When AlAs (F-43m) at ambient pressure is measured, the band gap is 2.16 eV. zincblende AlAs (under 3 GPa pressure) was studied in PBE+D3(BJ), where its calculated VBM–CBM gap equals 1.39 eV.
MgGeSb<sub>2</sub> (#33) was studied in HSE06@PBE, where its calculated VBM–CBM gap equals 0.90 eV.
Measurements on unstrained Ga2PAs (alloy, F-43m) find a band gap of 2.0 eV (300 K). Within GLLB-SC, Ga<sub>2</sub>PAs (#8) (uniaxial [001] strain of -0.8%) is found to have a calculated VBM–CBM gap of 1.66 eV.
Within HSE06, TiSiC2 (P63mc) (+3% biaxial strain in the (0001) plane, other dimensions held) is found to have a calculated VBM–CBM gap of 1.92 eV.
the barium manganese oxide BaMnO<sub>3</sub> (#160) (biaxially strained by +1.5% in the (0001) plane) was studied in HSE06, where its calculated VBM–CBM gap equals 3.24 eV.
Measurements on unstrained BN (hexagonal, P63/mmc) find a band gap of 6.4 eV (approximate). Within GW (G0W0@PBE), h-BN (under biaxial strain of -4.5% in the (0001) plane, other dimensions fixed) is found to have a calculated VBM–CBM gap of 5.67 eV.
FeCoNi<sub>2</sub> intermetallic (#25) was studied in WC, where its calculated VBM–CBM gap equals 0.00 eV.
Within rev-vdW-DF2, ScZn<sub>2</sub>Se<sub>3</sub>F (#187) (under 8 GPa pressure) is found to have a calculated VBM–CBM gap of 1.01 eV.
the strontium copper nickel arsenide SrCuNiAs<sub>2</sub> (#119) (uniaxial strain ∥ [100]: +3%, transverse dimensions constant) was studied in LDA, where its calculated VBM–CBM gap equals 0.00 eV.
NaMg<sub>14</sub>V intermetallic (#187) (under biaxial strain of +1.6% in the (0001) plane, other dimensions fixed) was studied in GGA-PBEsol, where its calculated VBM–CBM gap equals 0.00 eV.
Within GGA-PBE, Fe<sub>3</sub>Ni<sub>4</sub>Pt intermetallic (#139) is found to have a calculated VBM–CBM gap of 0.00 eV.
Within PW91, the tantalum vanadium oxide TaVO<sub>5</sub> (#107) is found to have a calculated VBM–CBM gap of 0.20 eV.